* ZnBa₆N₃ (No. 176): DFT (r2SCAN) cell volume per atom 33 Å³/atom
* TlPtK (No. 62): DFT (r2SCAN) cell volume per atom 26 Å³/atom
* U4ZrTi (Pmmm): DFT-PBE cell volume per atom 20 Å³/atom
* CuTlO (No. 129): r²SCAN+rVV10 cell volume per atom 18 Å³/atom
* FeNiCs₂O₄ (No. 36): r²SCAN+rVV10 cell volume per atom 19 Å³/atom
* Fe₃TlS₃ (No. 147): r²SCAN+rVV10 cell volume per atom 19 Å³/atom
* Al₂AuLaGe (No. 107): DFT-PBE cell volume per atom 21 Å³/atom
* Mn₃CaO₆ (No. 148): DFT (r2SCAN) cell volume per atom 11 Å³/atom [measured: Mn3CaO6 (P21/c): volume 10.85 Å³/atom (diffraction)]
* PbRhMg₂ (No. 216): DFT (r2SCAN) cell volume per atom 19 Å³/atom
* antimony(III) oxide fluoride (No. 62): DFT (r2SCAN) cell volume per atom 19 Å³/atom [measured: volume 16.62 Å³/atom (diffraction)]
* ThBC (No. 12): DFT (r2SCAN) cell volume per atom 15 Å³/atom
* Ir₂NbGdSb₂ (No. 122): DFT (r2SCAN) cell volume per atom 22 Å³/atom
* Ba₂Li₂Te₃ (No. 166): DFT-PBE cell volume per atom 35 Å³/atom
* Cu₂AgNa₃O₆ (No. 12): r²SCAN+rVV10 cell volume per atom 12 Å³/atom
* CrMgN₂ (No. 166): DFT (r2SCAN) cell volume per atom 9 Å³/atom
* Cr₇Cs₂S₈ (No. 12): DFT (r2SCAN) cell volume per atom 26 Å³/atom